r2SCAN predicts that W2Ta in Fd-3m has a volume of 17.3 Å³/atom. r2SCAN+D3(BJ) predicts that C6H12AgN2O8 in P-1 (at 4 GPa) has a volume of 7.8 Å³/atom. PBEsol gives Al2CrNb3Ge2 in P3m1 (remark: not the ground state) a volume of 15.9 Å³/atom. r2SCAN predicts that CoTi4 in Ibam has a volume of 15.9 Å³/atom. r2SCAN predicts that SnZn2Te3 in P-3m1 has a volume of 26.0 Å³/atom. MACE-MPA-0 (machine-learned potential) gives AgCo in P4/nmm a volume of 14.7 Å³/atom. r2SCAN gives SnGa3Ag12 in P4/mmm a volume of 17.4 Å³/atom. PBEsol predicts that Ag2LiCl3 in Cmcm (remark: doubtful: it relaxed to a cell whose proportions differ from the given one's by over 8%) has a volume of 19.3 Å³/atom. SG4 gives GaTa2C MAX phase in P63/mmc (at 8 GPa) a volume of 13.5 Å³/atom. GFN1-xTB (tight binding) gives Ti2MgO4 in Cmcm (-1.5% biaxial strain in the (001) plane) a volume of 8.6 Å³/atom. SevenNet-0 (machine-learned potential) gives Ag4Tl4S6TeSe in P1 (+1.2% uniaxial strain along [001]) a volume of 27.9 Å³/atom. In experiments on BeO (P63mc), the volume is 6.90 Å³/atom (diffraction). HSE06 gives B1 beryllia a volume of 5.9 Å³/atom. r2SCAN predicts that Ta3ZrC4 in C2/m (+0.8% uniaxial strain along [100]) has a volume of 11.6 Å³/atom. PET-MAD-S 1.6 (machine-learned potential) predicts that CsSbTe2 in R3m has a volume of 40.1 Å³/atom. Measurements on unstrained CdSe (P63mc) find a volume of 28.05 Å³/atom (diffraction). PET-OMAD-S (machine-learned potential) gives sphalerite-type cadmium(II) selenide (+2.25% uniaxial strain along [111]) a volume of 28.4 Å³/atom. PET-OMat-S (machine-learned potential) gives Cr5Mn3 in Im-3m a volume of 11.2 Å³/atom. r2SCAN gives Mg8TiSi3Se16 in Pm a volume of 23.6 Å³/atom. r2SCAN gives ZrLaAs2 in R-3m a volume of 24.3 Å³/atom. r2SCAN+SOC gives SnCa6SiNF in F-43m a volume of 22.5 Å³/atom. PBEsol gives SnSb3 in R-3m (+1% uniaxial strain along [11-20]) a volume of 28.8 Å³/atom. MACE-MPA-0 (machine-learned potential) predicts that Zn4MgS4Te in I-4m2 has a volume of 22.5 Å³/atom. HISS predicts that Cd2InTaO6 in R3 has a volume of 12.3 Å³/atom. In experiments on unstrained W (Pm-3n), the volume is 16.42 Å³/atom (diffraction). MS1 gives wolfram in Pm-3n (-0.5% uniaxial strain along [110]) a volume of 15.9 Å³/atom. HSE06 predicts that Sc2C3N6 in R-3c has a volume of 13.6 Å³/atom. HSE06 predicts that YZn2SrTe4 in P2/m has a volume of 29.8 Å³/atom. HSE06 gives Pd3Sc4 in R-3m a volume of 19.8 Å³/atom. Measurements on C23H25NO4 (P-1) at ambient pressure find a volume of 9.66 Å³/atom (173 K, diffraction). rVV10 gives C23H25NO4 in P-1 (at 2 GPa) (remark: doubtful: the cell isn't fully relaxed) a volume of 8.3 Å³/atom. MACE-MPA-0 (machine-learned potential) gives Zr2HfO6 in P-3m1 a volume of 11.3 Å³/atom. PBEsol gives ZnRhCa2O6 in C2/m (at 5 GPa) a volume of 11.1 Å³/atom. r2SCAN gives CdCr2C in R3m a volume of 12.9 Å³/atom. r2SCAN predicts that tin(IV) sulfide in Fd-3m has a volume of 23.7 Å³/atom. rVV10 gives C9H11NS3 in P1 a volume of 11.2 Å³/atom.